When Cr₂O₃ [R3̄c] is calculated with revPBE+D3 (remark: in its own antiferromagnetic order), the magnetic moment per atom is 0.00 μB/atom.
When α-MnAs [P63/mmc] is calculated with PBE+D3 (remark: in its own antiferromagnetic order), the magnetic moment per atom is 0.00 μB/atom. Measurements on MnAs (P63/mmc) find a saturation moment per atom of 1.7 μB (hexagonal NiAs-type, single crystal, 0 K, magnetization).
When MgCu2-type TmPt₂ is calculated with SCAN (remark: 4f moments left out), the magnetic moment per atom is 0.00 μB/atom.
When CeRhIn₅ [P4/mmm] is calculated with DFT (PBEsol), the magnetic moment per atom is 0.11 μB/atom.
We ran DFT (PBE) on IrSi₃ [P6₃mc] and found that its magnetic moment per atom is 0.00 μB/atom.
We ran DFT (PBE) on BaEu₂ZnO₅ [Pnma] and found that its magnetic moment per atom is 1.33 μB/atom.
We ran B3LYP on rock-salt UO and found that its magnetic moment per atom is 1.33 μB/atom.
When C15 ZrCo2 [Fd-3m] is calculated with optB86b-vdW, the magnetic moment per atom is 0.00 μB/atom.
We ran r2SCAN+D4 on rock-salt UN (remark: in its own antiferromagnetic order) and found that its magnetic moment per atom is 0.00 μB/atom.
We ran revTPSS on pyrite-type NiSe₂ [Pa3̄] and found that its magnetic moment per atom is 0.00 μB/atom.
We ran HSE06+D3 on delta-MoN [P6₃mc] and found that its magnetic moment per atom is 0.00 μB/atom.
We ran r2SCAN meta-GGA on L12 Mn₃Ir [Pm3̄m] and found that its magnetic moment per atom is 0.93 μB/atom.
When TiOBr [Pmmn] is calculated with DFT-LDA, the magnetic moment per atom is 0.00 μB/atom.
We ran optB88-vdW on fluorite-type LaH₂ and found that its magnetic moment per atom is 0.00 μB/atom.
When green phase BaTm₂CuO₅ is calculated with PBE0 (remark: in its own antiferromagnetic order; 4f moments left out), the magnetic moment per atom is 0.00 μB/atom.
We ran BLYP on hexagonal TaSi₂ and found that its magnetic moment per atom is 0.00 μB/atom.